Calculated properties

Within BEEF-vdW, NdFeO3 (Pnma) is found to have a unit cell dimension a of 5.716 angstrom, a lattice parameter b of 7.837 angstrom and a lattice parameter c of 5.488 angstrom. Measurements on it find a = 5.578, b = 7.764, c = 5.455 Å (295 K, powder XRD, on the paper's own axes).